BaZr(AsO₄)₂ (C2/m, no. 12)
functional: r²SCAN
bulk elastic modulus: 51 GPa

Ba2NH (R-3m)
functional: r2SCAN+rVV10
bulk elastic modulus: 37 GPa

ordered Hf₀.₅Ti₀.₅O₂ (P2₁/c, no. 14)
functional: r²SCAN
bulk elastic modulus: 175 GPa
measured: Hf0.5Ti0.5O2 (columbite-type (alpha-PbO2), disordered cations, Pbcn): bulk modulus = 147 GPa (ceramic, 300 K, high-pressure x-ray diffraction)

LiScF₄ (P2/c, no. 13)
functional: r²SCAN
bulk elastic modulus: 51 GPa

Mn₈Al₃B₆ (Cmmm, no. 65)
functional: r²SCAN
bulk elastic modulus: 153 GPa

Rh₂S₃ (R3̄c, no. 167)
functional: r²SCAN
bulk elastic modulus: 154 GPa

Ti2Tc (I4/mmm)
functional: r²SCAN
bulk elastic modulus: 155 GPa

Nb₁₂AlGe₂Sb (Fm3̄, no. 202)
functional: GGA-PBEsol
bulk elastic modulus: 182 GPa

LuB₄ (P4/mbm, no. 127)
functional: r²SCAN
bulk elastic modulus: 187 GPa

Na₃AgIn₂ (Fd3̄m, no. 227)
functional: r²SCAN
bulk elastic modulus: 25 GPa

BaZr(BO₃)₂ (R3̄, no. 148)
functional: r²SCAN
bulk elastic modulus: 97 GPa

Sn₃Se₂S₄ (P3̄m1, no. 164)
functional: r2SCAN+rVV10
bulk elastic modulus: 35 GPa

Ba₆CdSn₃Nb₂O₁₈ (I4mm, no. 107)
functional: r²SCAN
bulk elastic modulus: 149 GPa

Li₄ScF₇ (F4̄3m, no. 216)
functional: r²SCAN
bulk elastic modulus: 59 GPa

ThRu3C (Pm-3m)
functional: r²SCAN
bulk elastic modulus: 236 GPa

CdTh(PO₄)₂ (Pc, no. 7)
functional: r²SCAN
bulk elastic modulus: 110 GPa

CoNiBeSi (P4₂/mmc, no. 131)
functional: r²SCAN
bulk elastic modulus: 220 GPa

YbBeF4 (I41/a)
functional: r²SCAN
bulk elastic modulus: 97 GPa

Pb3SnPo4 (Pm-3m)
functional: r²SCAN
bulk elastic modulus: 40 GPa

CaTc2Si2 (I4/mmm)
functional: r²SCAN
bulk elastic modulus: 124 GPa

BaSn(BO₃)₂ (Pa3̄, no. 205)
functional: r2SCAN+rVV10
bulk elastic modulus: 124 GPa

BiO₂ (C2/c, no. 15)
functional: r²SCAN
bulk elastic modulus: 79 GPa

Sm₂VO₄(PO₄) (Pc, no. 7)
functional: r²SCAN
bulk elastic modulus: 124 GPa

Y2BiIn3O9 (P63cm)
functional: r²SCAN
bulk elastic modulus: 152 GPa

RbSbO₃ (Fd3̄m, no. 227)
functional: r²SCAN
bulk elastic modulus: 130 GPa

double perovskite Ba₂MgMoO₆
functional: r2SCAN+U
bulk elastic modulus: 134 GPa

Yb₂Ag₇ (Cmcm, no. 63)
functional: r²SCAN
bulk elastic modulus: 78 GPa

SrZr3N4 (R-3m)
functional: r²SCAN
bulk elastic modulus: 205 GPa

SrHgSn2O6 (Pmn21)
functional: r²SCAN
bulk elastic modulus: 170 GPa

CaIn₃P₃ (P3m1, no. 156)
functional: r²SCAN
bulk elastic modulus: 61 GPa

orthorhombic BiB₃O₆
functional: r²SCAN
bulk elastic modulus: 148 GPa
measured: BiB3O6 (C2): bulk modulus = 38 GPa (high-pressure powder XRD)

ScCoC2 (Amm2)
functional: r²SCAN
bulk elastic modulus: 194 GPa